First-principles data

## rutile TaO2 (P4_2/mnm)
SCAN+rVV10 results
volume: 11.6 Å³ per atom
observed: TaO2 (I41/a): volume = 11.31 Å³/atom (diffraction)

## SnSiGe2 (Pmm2), at a pressure of 3 GPa
GFN1-xTB (tight binding) results
volume: 24.6 Å³ per atom

## Sn2Ge3S2Te3 (Cm), uniaxial strain ε = -0.5% along [100]
HSE06 results
volume: 26.8 Å³ per atom

## NbRh2Cu (Fm-3m)
r2SCAN-L results
volume: 14.5 Å³ per atom

## Al3PAs2 (I-4m2), under biaxial strain of -2% in the (001) plane
TPSS results
volume: 21.9 Å³ per atom

## K2NaLiZn2Se4 (C222)
WC results
volume: 23.6 Å³ per atom

## SrO2 (Cmcm)
LDA results
volume: 16.4 Å³ per atom
observed: SrO2 (I4/mmm): volume = 13.76 Å³/atom (diffraction)

## BaPtH2 (R-3m)
r2SCAN results
volume: 19.1 Å³ per atom

## MgZn2S3 (P3m1), under biaxial strain of +0.5% in the (0001) plane
r2SCAN results
volume: 20.7 Å³ per atom

## Cu2CoCrO4 (C2/m), under biaxial strain of -2.4% in the (001) plane
HISS results
volume: 9.9 Å³ per atom

## Y4NiCu3 (P4/mmm)
r2SCAN+rVV10 results
volume: 20.1 Å³ per atom

## Li2TaNbO6 (Amm2), under biaxial strain of -0.5% in the (001) plane
r2SCAN results
volume: 13.9 Å³ per atom